DFT results

Formula  Symmetry  Theory  Remark  Result  lab value
Sc6YInAl4N12  Cm  PET-OMAD-S+D3(BJ) (machine-learned potential)  -  formation energy -1.5 eV/atom  -
Ga6P4SbAs  C222, No. 21  GFN1-xTB (tight binding)  without LO-TO splitting  highest Γ-point phonon frequency 326 cm-1  -
phosphorus  Pmna, No. 53  rev-vdW-DF2  -  average volume per atom 19 A^3/atom  P (Cmce): volume 19.03 Å³/atom (293 K, diffraction)
MgLi2SiS4  Ama2, No. 40  WC  -  calculated energy band gap 0.0 eV  -